Simulation summary

Task: estimate the HSE06 hybrid DFT result for SrBiCuS3 (Pnma).
Answer: calculated Eg^dir 1.95 eV, calculated electronic band gap Eg with SOC included 1.39 eV and calculated lowest direct bandgap including spin-orbit interaction 1.39 eV

Q: What does HSE06 hybrid DFT give for Sr2MnMoN4 (Pmmn)?
A: The calculated Eg^dir is 2.20 eV.

Q: What does HSE06 hybrid DFT give for Cm2Tc2O7 (Fd-3m)?
A: The calculated Eg^dir is 2.89 eV.

Task: estimate the HSE06 hybrid DFT result for K2Ce2PuS6 (C2/m).
Answer: calculated Eg^dir 0.86 eV

Task: estimate the HSE06 hybrid DFT result for KPdCl2F (P4/mmm).
Answer: calculated Eg^dir 2.41 eV

Task: estimate the GW (G0W0@r²SCAN) result for Ge(SeO3)2 (P21/c).
Answer: calculated Eg^dir 6.91 eV, quasiparticle residue at the top of the valence band 0.78, Z_CBM 0.82, calculated electronic band gap Eg with SOC included 6.82 eV and calculated lowest direct bandgap including spin-orbit interaction 6.91 eV
When it is measured, the band gap is 5.27 eV (powder, optical diffuse reflectance).

Task: estimate the HSE06 hybrid DFT result for Ni3OF5 (P1).
Answer: calculated Eg^dir 2.91 eV

Task: estimate the HSE06 hybrid DFT result for Ca6AsP2Br3 (C2/m).
Answer: calculated Eg^dir 2.53 eV and calculated electronic band gap Eg with SOC included 2.20 eV

Q: What does HSE06 hybrid DFT give for Na3LiTi2F12 (P-421c)?
A: The calculated Eg^dir is 7.24 eV and the calculated electronic band gap Eg with SOC included is 7.21 eV.

Task: estimate the HSE06 hybrid DFT result for AlCr2VS6 (R3).
Answer: calculated Eg^dir 1.77 eV

Q: What does HSE06 hybrid DFT give for geminite (CuHAsO4·H2O)?
A: The calculated Eg^dir is 3.88 eV.

Q: What does HSE06 hybrid DFT give for EuHfF7 (P21)?
A: The calculated Eg^dir is 5.12 eV.